Calculated properties

compound & space group & case & theory & remark & calculated band gap [eV] & experimental value \\
\hline
orthorhombic K$_{4}$ClBr$_{3}$ & Cmmm & lattice fixed to that of Tl$_{4}$ClBr$_{3}$ & DFT-PBE & - & 3.94 & - \\
Mg$_{2}$PBr & - & 2D form & DFT-HSE06 & - & 1.52 & - \\
monoclinic AuSbV$_{2}$O$_{7}$ & C2 & - & mBJ & - & 1.80 & - \\
KScTi2O6 & I-42m & at 6 GPa & DFT-PBEsol & - & 2.12 & - \\
hexagonal In$_{2}$SeS & P$\bar{6}$m2 & (0001) in-plane biaxial strain of +2% & GW (G₀W₀@PBE) & - & 0.73 & - \\
trigonal Ge$_{5}$Si$_{3}$ & P3m1 & (0001) in-plane biaxial strain of +2% & DFT-HSE06 & doubtful: the step to a band edge, which was taken from another method's bands, may not hold here & 0.54 & - \\
monoclinic Cu$_{2}$GaAlO$_{4}$ (copper gallium aluminum oxide) & C2/m & - & GW (G₀W₀@PBEsol) & - & 2.36 & CuAl0.5Ga0.5O2 (alloy, R-3m): band gap 2.84 eV (optical absorption) \\
hexagonal MgAuP (magnesium gold phosphide) & P$\bar{6}$2m & - & DFT-PBEsol & - & 0.00 & - \\
MgHfO3 & P4mm & - & GW (G₀W₀@PBE) & - & 3.38 & - \\
KLaZr2O6 & Amm2 & - & HSE06@PBE & - & 5.20 & - \\
trigonal titanium dioxide (TiO$_{2}$) & P3$_{2}$21 & - & RPBE & - & 3.48 & TiO2 (phase not stated): band gap 3.2 eV (bulk) \\
monoclinic Sc$_{2}$GaYB$_{2}$N$_{6}$ & C2 & at 2 GPa & DFT-PBE & - & 2.13 & - \\